orthorhombic WHf2N3 (Immm); DFT (r2SCAN); calculated band gap: 0.00 eV
tetragonal PbS (P4/nmm); evGW0@r2SCAN; calculated band gap: 1.07 eV; vs experiment: PbS (phase not stated): band gap = 0.4 eV (195 K)
tetragonal NiPtW (P4/nmm); DFT (PBEsol); calculated band gap: 0.00 eV
orthorhombic Ag3Cu3Pt2 (Fmmm); HSE12; calculated band gap: 0.00 eV
monoclinic MgSiO3 (C2/m), (001) biaxial strain, ε = +1.6%; DFT (r2SCAN); calculated band gap: 5.24 eV; vs experiment: unstrained MgSiO3 (enstatite, Pbca): band gap = 8.8 eV (300 K, normal-incidence specular reflectance)
hexagonal PdCaGe (P63/mmc); HISS+SOC; calculated band gap: 0.00 eV
V8SiGe3 (P422), on the lattice of Mo8SiGe3; hybrid DFT (HSE06); calculated band gap: 0.00 eV
rhombohedral NiPdO2 (R-3m); DFT-LDA; calculated band gap: 0.00 eV
tetragonal Ga2InAs3 (I-4m2); hybrid DFT (HSE06); calculated band gap: 0.82 eV
cubic BiCu3S4 (P-43m); hybrid DFT (HSE06); calculated band gap: 0.00 eV
CdGa4Bi4Te (R3m), +3% biaxial strain in the (11-20) plane; HISS+SOC; calculated band gap: 0.00 eV
rhombohedral NiPdF6 (R-3), sheared by +1.5% between the [0001] and [11-20] axes; r2SCANh; calculated band gap: 2.92 eV
1T-TiSe2, +2.4% [1-100] uniaxial strain, lateral dimensions fixed; DFT-LDA; calculated band gap: 0.00 eV; vs experiment: unstrained TiSe2 (1T, normal state (1x1x1), P-3m1): band gap = 0.08 eV (300 K, ARPES)
tetragonal RuPd5Ta2Si4 (I4/mmm); DFT (PBEsol); calculated band gap: 0.00 eV
orthorhombic MoV2O8 (Cmm2), (001) biaxial strain, ε = -1%; hybrid DFT (HSE06); calculated band gap: 2.32 eV
LuInV2O8 (I-4m2); AM05; calculated band gap: 2.55 eV
tetragonal CrVMoTaC2 (P4mm), +2% [110] uniaxial strain, lateral dimensions fixed; DFT (r2SCAN); calculated band gap: 0.00 eV
cubic IrTiP (F-43m), at 2 GPa; vdW-DF-cx; calculated band gap: 0.93 eV
W2MoS6 (Cm), -1.2% biaxial strain in the (001) plane; HSE06+D3(BJ); calculated band gap: 1.20 eV
trigonal K4SeSO6 (P3m1); hybrid DFT (HSE06); calculated band gap: 5.76 eV
TiIrGe (P-6m2), +0.75% uniaxial strain along [0001]; hybrid DFT (HSE06); calculated band gap: 0.00 eV; vs experiment: unstrained TiIrGe (Pnma): band gap = 0 eV (a metal, no gap)
cubic GaCu2Zr (Fm-3m), uniaxial [111] strain of -1.5%; DFT (r2SCAN); calculated band gap: 0.00 eV
orthorhombic Ga3B2P5 (Imm2); hybrid DFT (HSE06); calculated band gap: 1.49 eV
tetragonal Na4K3RbS4 (I4mm); DSH; calculated band gap: 4.77 eV